| compound | space group | case | method | remark | result | experiment |
|---|---|---|---|---|---|---|
| o-hafnium(IV) oxide | Pca2₁ | -1.5% biaxial strain in the (001) plane | DFT (PBEsol) | - | energy relative to the unstrained cell 8.038 meV/atom; mean in-plane stress, positive in tension -7.702 GPa | - |
| Ge5Si3 | Cm | - | DFT (PBE) | - | volume 23 Å³/atom | - |
| tetragonal Co₃Mn | P4/mmm | - | DFT (PBEsol) | - | Drude plasma energy (along c) 4.027 eV; resistivity times mean free path, ρλ (mean over directions) 8.466 10⁻¹⁶ Ω m²; resistivity times mean free path, ρλ (in the basal plane) 7.124 10⁻¹⁶ Ω m²; resistivity times mean free path, ρλ (along c) 13.59 10⁻¹⁶ Ω m² | - |
| rhombohedral GaInS₂ | R3m | - | r²SCAN+D4 | - | mean electron effective mass 0.19 m_e | - |
| orthorhombic Ta₃Ti₂HfN₆ | Pmm2 | -0.75% uniaxial strain along [001] | DFT (PBE) | - | longest distance from Ti to its first shell of neighbours 2.256 Å; mean transverse strain 0.241 % | - |
| tetragonal Co₃Ca₂Sb₄ | I4/mmm | - | DFT (PBE) | - | net magnetic moment 0.2 μB/atom | - |
| GaMo₂C MAX phase | P6₃/mmc | -1.2% biaxial strain in the (0001) plane | r2SCAN meta-GGA | - | volume 13 Å³/atom | - |
| monoclinic Al₂GaPAs₂ | Cm | -1.5% biaxial strain in the (001) plane | GFN1-xTB (tight binding) | - | energy relative to the unstrained cell 3.493 meV/atom; mean in-plane stress, positive in tension -1.724 GPa | - |
| monoclinic Al₃In₅N₈ | C2/m | - | DFT (PBEsol) | - | mean electron effective mass 0.16 m_e | - |
| monoclinic TiHfCl₈ | P2 | +3% uniaxial strain along [001], other dimensions held | PBE+D3(BJ) | - | lowest optical phonon at the zone centre (negative if imaginary) 35.31 cm⁻¹; mean electronic relative permittivity 3.424 | - |
| tetragonal NbScSr₂O₆ | P4/mmm | - | r2SCAN meta-GGA | doubtful | hole mass (harmonic mean over directions) 1.463 m_e | - |
| tetragonal Pt₂CeSi₂ | P4/nmm | - | DFT (PBEsol) | doubtful | density of states within about 0.2 eV of the Fermi level 0.984 states/eV per atom | - |
| tetragonal Sn₂CdCa | P4/mmm | +2.4% biaxial strain in the (001) plane, other dimensions held | PET-OMat-S (machine-learned potential) | - | energy relative to the unstrained cell 9.051 meV/atom; mean in-plane stress, positive in tension 2.137 GPa | - |
| hexagonal MoSnS₄ | P6̄m2 | - | r²SCAN+D3(BJ) | doubtful: the gap is so narrow that the bands may be inverted | mean electron effective mass 0.55 m_e | - |
| GeSi9 | R3m | - | MACE-MPA-0 (machine-learned potential) | - | bulk modulus 84 GPa | - |
| LiO8 | C2/m | -1% biaxial strain in the (001) plane | rev-vdW-DF2 | - | volume 10 Å³/atom | - |
| orthorhombic NbWO₄ | Cmmm | +4.5% biaxial strain in the (001) plane | rev-vdW-DF2 | - | density of states within about 0.2 eV of the Fermi level 0.512 states/eV per atom; energy relative to the unstrained cell 72.81 meV/atom; mean in-plane stress, positive in tension 21.52 GPa | - |
| rhombohedral TeSO₆ | R3̄ | at 4.5 GPa | HSE06@PBE | - | calculated smallest direct gap 3.142 eV | - |
| TiIr2Al | P4/mmm | on the lattice of TiCo2Al | DFT-LDA | - | density of states within about 0.2 eV of the Fermi level 0.751 states/eV per atom; mean Fermi velocity 3.374 10⁵ m/s | - |
| orthorhombic Fe₂BaP₂I₂ | Immm | +1% uniaxial strain along [100] | DFT-LDA | - | net magnetic moment 0.3 μB/atom | - |
| CuAu-ordered InGaP₂ | - | at 1.5 GPa | r²SCAN0 | - | calculated smallest direct gap 2.825 eV | Ga0.5In0.5P (alloy, F-43m) at ambient pressure: band gap = 1.9 eV (298 K, direct, random alloy (disordered Ga/In)) |
| tetragonal PbTiO3 | P4mm | - | PET-OMat-S (machine-learned potential) | doubtful: it relaxed to a cell whose proportions differ from the given one's by over 8% | volume 14 Å³/atom | volume = 12.62 Å³/atom (298 K, diffraction) |
| tetragonal ZnMgTe₂ | P4̄m2 | - | SCAN | - | formation energy -0.7 eV/atom | - |
| tetragonal Ga₃NAs₂ | I4̄m2 | - | CHGNet 0.3.0 (machine-learned potential) | - | volume 19 Å³/atom | - |
| NbCoAl | Amm2 | +1% uniaxial strain along [010] | DFT (PBEsol) | - | density of states within about 0.4 eV of the Fermi level 0.947 states/eV per atom; energy relative to the unstrained cell 1.189 meV/atom; uniaxial stress, positive in tension 2.966 GPa | - |
| orthorhombic InCu₂Fe₂Mn | Cmc2₁ | - | DFT (PBE) | - | lattice constant a 4.721 Å; lattice constant b 8.780 Å; lattice constant c 8.103 Å | - |
| orthorhombic Al₂AsSbO₈ | P222 | - | PBE+D3(BJ) | doubtful | hole mass (harmonic mean over directions) 5.545 m_e | - |
| tetragonal Al₁₅AuMn₄La₅ | I4mm | - | DFT (PBE) | - | net magnetic moment 0.6 μB/atom | - |
| rhombohedral NiCoO₄ | R3̄m | -4.5% uniaxial strain along [11-20] | WC | - | net magnetic moment 0.2 μB/atom | - |
| hexagonal Ga₂Cu₄Hf₃ | P6̄2m | - | PET-OMAD-S (machine-learned potential) | without LO-TO splitting | highest zone-center phonon frequency 233 cm-1 | - |
| orthorhombic hafnium zirconate | Cmmm | - | DFT-LDA | - | calculated band gap 3.7 eV | - |
| orthorhombic SnMgAs₂ | Ima2 | on the lattice of MgSnSb2 | DFT (PBE) | - | mean distance to the nearest neighbour 2.809 Å; mean distance from the As site to its first shell of neighbours 3.250 Å | - |